Simulation summary

rutile magnesium fluoride (space group P4$_{2}$/mnm, tetragonal), +1% biaxial strain in the (110) plane by LDA → calculated smallest direct gap 6.608 eV [lab value: unstrained MgF2 (P42/mnm): band gap 12.0 eV]
ScNiNS (space group P4/mmm, tetragonal) by PET-OMat-S (machine-learned potential) → volume 13.0 Å³/atom
CoFe$_{5}$ intermetallic (space group Amm2, orthorhombic), +1.6% uniaxial strain along [100] by r2SCAN → density of states within about 0.2 eV of the Fermi level 0.954 states/eV per atom, spin polarisation near the Fermi level -74.61 %, largest spin moment on one atom 2.613 μB
PuGa2 (space group P6/mmm), +1.5% biaxial strain in the (11-20) plane by PBEsol+SOC → density of states within about 0.2 eV of the Fermi level 1.988 states/eV per atom, largest spin moment on one atom 4.731 μB, largest orbital moment on one atom, in size 2.311 μB
MgZnGa intermetallic (space group I4mm, tetragonal) by PBEsol → density of states within about 0.2 eV of the Fermi level 0.369 states/eV per atom, elastic constant C11 51.21 GPa, elastic constant C12 65.22 GPa, elastic constant C13 53.22 GPa, elastic constant C33 64.28 GPa, elastic constant C44 15.18 GPa
Cs2SH2Br4 (space group I4/mmm) by PET-MAD-S 1.6 (machine-learned potential) → volume 32.7 Å³/atom
ScPt2Zn (space group Fm-3m) by r2SCAN → formation energy -0.99 eV/atom
strontium hexafluorozirconate (space group R$\bar{3}$, rhombohedral) by r2SCANh → calculated band gap 8.94 eV
lithium cobalt selenide LiCoSe$_{2}$ (space group R$\bar{3}$m, rhombohedral) by RPA@PBEsol (remark: doubtful: it includes the strain energy of another functional's geometry) → formation energy -0.68 eV/atom
manganese iron silicide MnFe$_{2}$Si$_{3}$ (space group Cmmm, orthorhombic) by r2SCAN → formation energy -0.18 eV/atom
InTaP2O8 (space group C2/m) by HSE06 → lattice constant a 8.750 Å, lattice constant b 5.226 Å, lattice constant c 8.644 Å, density 4.081 g/cm³, mean distance to the nearest neighbour 1.667 Å, β of the conventional cell 89.60 °
IrCuAl$_{2}$ intermetallic (space group Cmme, orthorhombic) by HSEsol → density of states within about 0.2 eV of the Fermi level 0.048 states/eV per atom
ReTe2 (space group P63/mmc) by r2SCAN → calculated band gap 0.00 eV
lithium niobium fluoride Li$_{2}$NbF$_{6}$ (space group P$\bar{3}$1m, trigonal) by WC → volume 11.0 Å³/atom [lab value: volume 10.95 Å³/atom (diffraction)]
LaLuPBi (space group R3m) by r2SCAN → calculated band gap 0.00 eV
Cr$_{2}$GeN (space group P6$_{3}$/mmc, hexagonal) by MACE-MPA-0 (machine-learned potential) → lowest optical phonon at the zone centre (negative if imaginary) 53.24 cm⁻¹
Fe4Rh (space group I4/m) by WC → magnetic moment 2.16 μB/atom [lab value: Fe0.8Rh0.2 (alloy): saturation moment per atom 2.42 μB]
Nb2MoWS6Se2 (space group P1), -3% biaxial strain in the (001) plane by r2SCAN+D3(BJ) (remark: doubtful: the cells may differ in a second way, such as a distortion that only some of them made, so their differences needn't come from the stated change) → density of states within about 0.4 eV of the Fermi level 0.449 states/eV per atom, energy relative to the unstrained cell 17.51 meV/atom
Pt12Ni2Ru (space group I4/m) by SevenNet-0 (machine-learned potential) → bulk modulus 219 GPa
CoPt$_{2}$Pd$_{5}$ intermetallic (space group I4/mmm, tetragonal), spins ferromagnetic by LDA → magnetic moment 0.49 μB/atom
Hf$_{3}$SiO$_{8}$ (space group I$\bar{4}$2m, tetragonal) by PBEsol → electron effective mass 1.38 m_e
KO$_{3}$I (space group P2$_{1}$/m, monoclinic) by AM05 → formation energy -0.81 eV/atom [lab value: formation enthalpy -508.2 kJ/mol (monoclinic, 298 K)]
WMoC (space group Pca21), +1.6% uniaxial strain along [001] by optB88-vdW → volume 12.7 Å³/atom
barium calcium zinc sulfide BaCaZnS$_{3}$ (space group Cmcm, orthorhombic) by PET-MAD-S 1.6 (machine-learned potential) → formation energy -1.98 eV/atom